Simulation summary

Bi2S2Se (R-3m), +1.6% uniaxial strain along [1-100], other dimensions held; HSE06+D3(BJ); calculated direct band gap: 1.213 eV; E(ε) − E(0): 2.015 meV/atom; uniaxial stress (+ tensile, − compressive): 1.554 GPa
AgAuSn2 (P4/mmm); PET-OMat-S (machine-learned potential) (remark: without LO-TO splitting); highest-frequency Γ mode without LO–TO splitting: 93 cm^-1
NbMoAs2 (Imm2); r2SCAN-L; DOS near E_F (about ±0.2 eV): 0.422 states/eV per atom; average Fermi velocity: 4.168 10⁵ m/s
CdNi2Ga (#123), lattice fixed to that of MgNi2Ga; DFT (r2SCAN); average nearest-neighbor distance: 2.500 angstrom; avg. NN distance at the Cd site (14 neighbors): 2.796 angstrom
Hg4SiGe3Te4 (#156); r2SCAN+SOC (remark: doubtful); DOS near E_F (about ±0.4 eV): 0.220 states/eV per atom
Ba2MnTeO6 (Fm-3m), -0.75% biaxial strain in the (001) plane; PBE0 (remark: not the ground state); calculated energy gap: 2.9 eV
SrCa2SSe2 (#71); DFT (PBEsol); frequency of the lowest Γ-point optical mode (negative values denote imaginary frequencies): 106.9 cm^-1; average high-frequency dielectric constant: 5.511; polarization-averaged long-wavelength refractive index: 2.348
LaSc3GaN5 (#160); DFT (PBEsol); elastic tensor component C44: 75.03 GPa; Poisson's ratio from the Hill-averaged bulk and shear moduli: 0.313; longitudinal sound velocity v_l (polycrystalline): 7.101 km/s; transverse wave speed c_T in a polycrystalline solid: 3.705 km/s; Debye characteristic temperature from elastic data: 539.6 K
CdHg2ZnS4 (#8), under uniaxial strain of -1% in the [100] direction; GW (G₀W₀@HSE06); calculated direct band gap: 1.516 eV
Cs2NbF4 (#139), lattice fixed to that of Cs2VF4; hybrid DFT (HSE06) (remark: doubtful: the run may have ended in a false, metastable or unconverged electronic or spin state); largest normal-mode wavenumber at the simulation cell's Brillouin-zone center: 1287 cm^-1
WPdNi2 (#119); hybrid DFT (HSE06); DOS near E_F (about ±0.2 eV): 0.474 states/eV per atom; average Fermi velocity: 4.547 10⁵ m/s
CoNiCd2 (#123); hybrid DFT (HSE06); Debye characteristic temperature from elastic data: 334.4 K
CsRbTeF6 (#143), (0001) plane strained biaxially by +0.5%; SevenNet-l3i5 (machine-learned potential); E(ε) − E(0): 0.113 meV/atom; mean in-plane stress σ_∥ (positive = tensile): 0.180 GPa
MoCl6 (#162), P = 1.5 GPa; HSE06+D3; average volume per atom: 24 Å3/atom
Ag2B2SeS3 (#1); DFT (r2SCAN); electron effective mass m*: 0.76 m₀
Lu2Si2Se7 (#12); DFT (PBEsol); hole eff. mass (directional harmonic avg.): 0.393 m₀; G_VRH: 20.44 GPa; E_Hill: 53.43 GPa; Poisson's ratio from the Hill-averaged bulk and shear moduli: 0.307; longitudinal sound velocity v_l (polycrystalline): 3.680 km/s
LuInSe2 (Amm2); hybrid DFT (HSE06); calculated direct band gap: 0.271 eV
TiAu3 (#166); DFT (PBEsol); average volume per atom: 17 Å3/atom
tetragonal scheelite BiVO4 (#88); DFT (PBEsol); average volume per atom: 13 Å3/atom [experiment: BiVO4 (Pbcn): volume 13.51 Å³/atom (diffraction)]
CuSc2O (R3m), +3% biaxial strain in the (0001) plane; DFT (r2SCAN); DOS near E_F (about ±0.2 eV): 0.645 states/eV per atom; average Fermi velocity: 2.392 10⁵ m/s; E(ε) − E(0): 15.59 meV/atom; mean in-plane stress σ_∥ (positive = tensile): 5.414 GPa
SnZrPb2O7 (C2); hybrid DFT (HSE06); avg. NN distance at the Pb site (4 neighbors): 2.121 angstrom
Pb4CdSe2Te3 (#160); DFT (PBEsol); average volume per atom: 30 Å3/atom
Ag2HgSiSe3Te (#8), (001) plane strained biaxially by -0.75%; DFT (r2SCAN); average volume per atom: 27 Å3/atom
TiAuAl (#107); hybrid DFT (HSE06); DOS near E_F (about ±0.2 eV): 0.411 states/eV per atom; average Fermi velocity: 5.431 10⁵ m/s